Bi3SbTe6, neutral Sb on the Bi site (site 1 of 3) in a sheet, 20-atom supercell, referenced to the pure elements
functional: LDA
remark: doubtful: it includes the strain energy of another functional's geometry
defect formation energy: 0.26 eV

orthorhombic Cs2Pb2Cl3Br3 (Amm2)
functional: PBE
cell volume per atom: 39.1 Å³/atom

LiSi2N3 (Cmc21), (110) surface, 4.6 Å film
functional: LDA
electron affinity χ: 2.25 eV

(11-20) rhombohedral Mg2Hg2S3Se surface (R3m), 10.5 Å slab
functional: PBE
electron affinity χ: 4.53 eV

GeSc2Te4 (I-4m2), (100) surface, 14.6 Å film
functional: PBEsol
⟨dNN⟩: 2.805 Å
film thickness t from the outermost nuclear positions: 12.54 Å
minimum interatomic distance: 2.731 Å

trigonal TiPd2Te4Se2 (P3m1)
functional: PBE+D3(BJ)
density of states within about 0.4 eV of the Fermi energy: 0.497 states/eV per atom

orthorhombic tridymite (SiO2) (C2221)
functional: HSE06@PBE
computed direct gap Eg,dir: 7.387 eV
measured: SiO2 (P42/mnm): optical gap = 8.75 eV (single crystal, 290 K, optical absorption threshold)

monoclinic W2Mo2S5Se3 (Cm), nanosheet, layer count 1
functional: optB88-vdW
remark: doubtful
electron affinity χ: 3.85 eV